Calculated properties

tetragonal SrRuO3 (No. 140), (110) in-plane biaxial strain of +1%, no out-of-plane cell relaxation by DFT (LDA) → theoretical band gap 0.00 eV; vs observed: unstrained SrRuO3 (Pnma): band gap 0 eV (a metal, no gap)
rhombohedral MgZnS2 (No. 166) by DFT-HSE06 → theoretical band gap 2.94 eV